DFT results

formula  case  theory  ionization energy [eV]  lab value
(1 1 0) zinc blende gallium(III) antimonide surface  film thickness 10.8 Å  HSE  4.87  ionisation energy = 4.91 eV ((110) face)